According to r2SCAN, NaSnF5 (space group C2/c) has a volume of 15.5 Å³/atom.

At the r2SCAN level, D024 TiNi3 shows a volume of 11.4 Å³/atom. In experiments on it, the volume is 11.67 Å³/atom (diffraction).

According to PBEsol, a (001)-oriented surface of SrCaCrNbO6 (space group Pc) has a surface energy of 1.26 J/m2.

At the HSEsol level, Sr2Zn3O5 (space group Amm2) shows a formation energy of -2.01 eV/atom.

According to G0W0 with the Bethe-Salpeter equation (from r2SCAN), Zr3GeO8 (space group I-42m) (remark: estimated for the indirect exciton, with the direct one at 5.69 eV) has a theoretical optical gap by G0W0 and the Bethe-Salpeter equation of 5.47 eV.

At the r2SCAN level, a (411)-oriented surface of LuPt8 (space group I4/mmm) shows a surface energy of 1.85 J/m2.

According to r2SCAN+rVV10, Cd2AuInSe2S2 (space group Cm) has a formation energy of -0.53 eV/atom.

At the r2SCAN level, a (101)-oriented surface of La3SbN2 (space group Pmmn) shows a surface energy of 0.78 J/m2.

At the r2SCAN+U+rVV10 level, ZrGeO3 (space group R-3) shows a bulk modulus of 43 GPa.

At the r2SCAN+rVV10 level, calcium ferrite-type CaAl2O4 (space group Pnma) shows a magnetic moment of 0.00 μB/atom.

At the r2SCAN+rVV10 level, MgBe2N2 (space group P-3m1) shows a volume of 7.5 Å³/atom. As measured, it has a volume of 7.70 Å³/atom (diffraction).

According to r2SCAN+U, NaNd3MnTi3O12 (space group P1) has a free energy of adsorbed OH of -0.79 eV, an overpotential of oxygen evolution of 1.20 V, a free energy of the step from OH to O of 0.90 eV and a distance from 1.6 eV of the free energy of the step from OH to O of 0.70 eV.

At the r2SCAN level, LaGe2 (space group Cmcm) shows a volume of 25.0 Å³/atom.

According to PET-MAD, by classical dynamics, AgZn2O(BO3) (space group P2_1/c) (element: Ag, temperature: 600, vacancies: 2) (remark: perhaps an upper limit) has a log10 of Ag's tracer diffusion coefficient (or its upper limit) at 600 K with 2% of its sites empty, in dynamics under a universal potential of -6.41 cm²/s.

According to HSE06, Te2SeO7 (space group Pmn21) has a theoretical band gap of 4.49 eV.

At the r2SCAN+rVV10 level, Ba3Sc2F12 (space group P4/mbm) shows a bulk modulus of 72 GPa.

At the r2SCAN level, ThOS (space group P4/nmm) shows a formation energy of -3.36 eV/atom.

According to r2SCAN, Li3Pb (space group Fm-3m) has a bulk modulus of 27 GPa.

At the r2SCAN level, ThCu2Ge2 (space group I4/mmm) shows a formation energy of -0.52 eV/atom.

At the r2SCAN+rVV10 level, a (210)-oriented surface of Co2AuTe4 (space group Fd-3m) (ISPIN = 1) shows a surface energy of 0.90 J/m2.

According to HSE06, orpiment (As2S3) has a theoretical least direct gap of 2.94 eV. Experimentally, As2S3 (phase not stated) has a smallest direct gap of 2.8 eV (single crystal, absorption).

At the r2SCAN+rVV10 level, a (201)-oriented surface of Sc2Au2Sn (space group P4/mbm) shows a work function of 3.75 eV.

At the HSE06 level, Zn2Sc2O5 (space group R3m) shows a theoretical least direct gap of 4.26 eV.

According to r2SCAN, YMg4Ga2 (space group P42/mnm) has a magnetic moment of 0.00 μB/atom.

According to r2SCAN, Hf8Zr8CN15 (space group R3m) (ISPIN = 1) has a formation energy of -1.88 eV/atom.

At the r2SCAN+rVV10 level, a (010)-oriented surface of Al2O3 (space group Cc) (atoms: as cut) shows a semilocal ionisation energy of 6.31 eV and a semilocal electron affinity of 1.74 eV. Measurements on Al2O3 (phase not stated) find an electron affinity of 1.92 eV.

At the r2SCAN level, the (001) surface of Ti2NbAl (space group Cmcm) (remark: on (001), next to Nb and Ti) shows a barrier to splitting adsorbed H2O in r2SCAN of 0.19 eV, a transition-state energy for splitting H2O in r2SCAN of -0.7 eV and an energy of H2O's fragments side by side in r2SCAN of -3.87 eV.

At the r2SCAN+rVV10 level, Zn2SiTe4 (space group I-42m) shows a formation energy of -0.33 eV/atom.

According to r2SCAN, a (001)-oriented surface of Fe2Ni5Ga (space group Fmmm) has a surface energy of 2.21 J/m2.

At the HSE06 level, Ba24Pt3Ti20SnO72 (space group P3m1) shows a theoretical band gap with spin-orbit coupling of 3.37 eV.

According to r2SCAN, the (101) surface of BaLaAlO4 (space group P212121) has a surface energy of 1.10 J/m2.

At the r2SCAN level, BaRu2O8 (space group C2/m) (remark: the magnetic order is undecided) shows a magnetic moment of 0.18 μB/atom.